Simulation summary

Compound & Space group & Case & experimental value & Theory & Remark & Result \\
\hline
scandium silver chromium oxide ScAgCrO4 & Imma & - & - & r2SCAN meta-GGA & - & largest spin moment on one atom 2.540 μB \\
TaTi3Si2Ge2 & Pmmm & - & - & r2SCAN meta-GGA & - & volume 16 Å³/atom \\
yttrium gallium aluminum nitride YGaAlN3 & C2/m & - & - & PET-OMAD-S (machine-learned potential) & - & energy of formation -1.0 eV/atom \\
normal spinel magnesium indium sulfide & - & - & volume = 21.80 Å³/atom (diffraction) & DFT (PBEsol) & - & volume 22 Å³/atom \\
fluorite-type LaH2 & Fm-3m & - & - & DFT-LDA & - & density of states within about 0.2 eV of the Fermi level 0.314 states/eV per atom; mean Fermi velocity 5.120 10⁵ m/s \\
HgCdSTe & P3m1 & - & - & DFT (PBEsol) & without LO-TO splitting & top optical phonon 240 cm-1 \\
SbNbO4 & P21/c & started as P-1 & SbNbO4 (stibiocolumbite, Pna21): refractive index = 2.419 (at 589 nm, middle principal value, natural mineral, may contain Ta) & r2SCAN meta-GGA & - & lowest optical phonon at the zone centre (negative if imaginary) 47.39 cm⁻¹; mean electronic relative permittivity 5.221; long-wavelength refractive index (mean over directions) 2.285 \\
tantalum niobium carbide TaNbC & P3m1 & +3% (10-10) biaxial strain & - & r2SCAN meta-GGA & - & volume 14 Å³/atom \\